First-principles data

When scheelite-type hafnium silicate is calculated with r2SCAN, the net magnetization is 0.00 μB/atom.
When Si: the Si(001) surface with 1 P and 2 H added, and 2 Si removed, structure 3b0d3c is calculated with our DFT code (PBEsol), the energy change from the start is -0.08 eV.
We ran RPBE on the (001) surface of Pd5CdP (space group P4/mmm) and found that its energy of hydrogen adsorption with the revised Perdew–Burke–Ernzerhof (RPBE) functional is -0.28 eV.
We ran r2SCAN on La$_3$WO$_6$(BO$_3$) (space group P6$_3$) and found that its E$_f$ is -3.32 eV/atom.
When fourfold vacancy in HfO2 at Δμ(O) = −2 eV is calculated with VASP (PBEsol, Makov-Payne), the E$_{relax}$ for the first trapped electron is 1.11 eV and the BE is 0.000 eV.
When a 9-µm-thick zinc-blende BN drift layer with a doping concentration of 2×10¹⁵ cm⁻³ is calculated with PBE bands corrected to HSE06 with PBE electron-phonon scattering, in energy-diffusion and device equations, the reverse breakdown voltage is 3250 V.
We ran r2SCAN on Ni4CdB4 (space group Pmmn) and found that its net magnetization is 0.00 μB/atom.
When IrPS (space group Pca21) is calculated with r2SCAN, the volumetric mass density is 9.30 g/cc, the energy relative to competing phases is -212 meV per atom and the energy of cohesion is 5.37 eV/atom. Experimentally, IrPS (pyrite type) has a density of 9.4 g/cm³ (298 K, X-ray density).
We ran HSE06 on kyawthuite (bismuth antimonate) and found that its calculated bandgap is 4.29 eV.
When ZrCu$_2$P$_2$ (space group P$\bar{3}$m1) is calculated with r2SCAN, the atomic volume is 15.4 A^3/atom.
When a hole in corundum-structured Al$_2$O$_3$ under strains of 0% and −2% is calculated with HSE with exact exchange tuned to Koopmans' condition for each design, the self-localization energy is 0.634 eV, the barrier for a single hop is 0.118 eV, the optical depth of the trap is 2.45 eV and the energy retained after loss of the hole is 0.000 eV.
We ran DD-r2SCANH with spin-orbit coupling on AlOBr (space group Pmmn) and found that its energy by which the lowest direct gap exceeds the band gap with the DD-r2SCANH functional is 0.22 eV.
We ran r2SCAN on the (210) surface of WBe12 (space group I4/mmm) and found that its γ$_{surf}$ is 2.57 J/m².
When ScAl3SiC4 (space group P3m1) is calculated with HSE06, the calculated bandgap is 1.45 eV.
When Pt3Pd/Ir(111) at +0.8% strain, 90 °C is calculated with RPBE, the normalized first moment of the d-projected DOS is -2.53 eV and the energy change of the most favourable swap with the second atomic layer is 0.67 eV.
When the Cu- and Pd-decorated Σ7(21$\bar{3}$0) boundary of Zr is calculated with our DFT code (PBE), the grain boundary energy per unit area is -0.270 J/m², the E$_{seg}$ is -1.11 eV per solute and the grain boundary expansion is 0.594 Å.
When Mg$_3$Pd$_2$Au$_2$ (space group I4/mmm) is calculated with r2SCAN, the volumetric mass density is 9.79 g/cc, the energy of cohesion is 3.49 eV/atom and the D(E$_F$) is 0.274 per eV per atom.
We ran HSE06 on molybdenum trioxide (MoO$_3$) (space group Ama2) and found that its calculated bandgap is 2.77 eV. Measurements on MoO3 (Pnma) find a band gap of 2.8 eV (powder, diffuse reflectance).
We ran r2SCAN on MgNiSi (space group P4/nmm) and found that its net magnetization is 0.00 μB/atom.
We ran r2SCAN on YIn(PO$_4$)$_2$ (space group I$\bar{4}$m2) and found that its volumetric mass density is 4.73 g/cc, its energy relative to competing phases is 28 meV per atom and its energy of cohesion is 5.75 eV/atom.
We ran HSE06 on 2H delafossite copper aluminum oxide and found that its net magnetization is 0.00 μB/atom.
When PdHf$_2$S$_6$ (space group P$\bar{3}$m1) is calculated with HSE06, the calculated bandgap is 1.32 eV.
When Zr$_4$Cu$_7$Al$_4$ (space group P$\bar{4}$3m) is calculated with r2SCAN, the E$_f$ is -0.38 eV/atom.
We ran r2SCAN+rVV10 on SrCu (space group P63/mmc) and found that its volumetric mass density is 4.10 g/cc, its energy relative to competing phases is -25 meV per atom, its energy of cohesion is 3.09 eV/atom and its D(E$_F$) is 0.50 per eV per atom.
We ran RPBE on the (100) surface of Mn2Ni3Sb2 (space group P-4m2) and found that its energy of carbon adsorption with the revised Perdew–Burke–Ernzerhof (RPBE) functional is 2.03 eV, its energy of oxygen adsorption with the revised Perdew–Burke–Ernzerhof (RPBE) functional is -0.22 eV and its carbon adsorption energy minus oxygen adsorption energy calculated with the RPBE functional is 2.25 eV.
When the (0001) Ti$_3$Hg$_4$C$_2$ surface (space group R$\bar{3}$m) is calculated with r2SCAN, the workfunction is 4.48 eV.
We ran r2SCAN+rVV10 on SrPbSnF$_6$ (space group P$\bar{1}$) and found that its net magnetization is 0.00 μB/atom.
We ran r2SCAN on KTl$_3$UO$_5$ (space group Cm) and found that its atomic volume is 19.7 A^3/atom.
When a solid solution of 30 mol% GaSb in AlSb, Be-doped at a level of 10^20.35 cm⁻³, grown under hydrogen (10^−3 bar, 700 °C, anion share 1) and thermally annealed at 350 °C is calculated with VASP (PBEsol with hybrid band edges), the common logarithm of the number of holes per cubic centimeter is 20.28, the acceptor ionisation energy is 0.0242 eV, the log₁₀ of the concentration of compensating charges in cm⁻³ is 19.39 and the chemical-potential supersaturation is 0.379 eV.
We ran r2SCAN+rVV10 on BaCaSi (space group Pnma) and found that its atomic volume is 32.6 A^3/atom.
We ran r2SCAN+rVV10 on the (01-1) surface of RaUO4 (space group P-1) and found that its γ$_{surf}$ is 0.35 J/m².
When tetragonal LaIrZnAs2 (lanthanum iridium zinc arsenide) (space group P4/nmm, tetragonal) is calculated with r2SCAN, the atomic volume is 19.7 A^3/atom.